[r²SCAN+rVV10] Tl2Hg2Cd4Te7 in P4_2nm: formation enthalpy = -0.3 eV atom⁻¹
[r²SCAN+rVV10] Al2S3 (aluminum sulfide) in P-31m, spin polarisation off: formation enthalpy = -1.2 eV atom⁻¹ [measured: Al2S3 (P61): formation enthalpy -172.9 kcal/mol (298 K, combustion microbomb calorimetry)]
[r²SCAN+U+rVV10] Zn2MnSnO6 in P222_1: formation enthalpy = -1.8 eV atom⁻¹
[r2SCAN] CuSc3O5 in Pm: formation enthalpy = -3.2 eV atom⁻¹
[r2SCAN] TiMo3B8 in R3m: formation enthalpy = -0.6 eV atom⁻¹
[r2SCAN] VCu2Zn in Pmma: formation enthalpy = -0.1 eV atom⁻¹
[r²SCAN+U] orthorhombic lanthanum ferrite: formation enthalpy = -2.8 eV atom⁻¹ [measured: formation enthalpy -1374 kJ/mol (298 K)]
[PBEsol] Zr9CoPd9Pb8Bi in Imm2: formation enthalpy = -0.5 eV atom⁻¹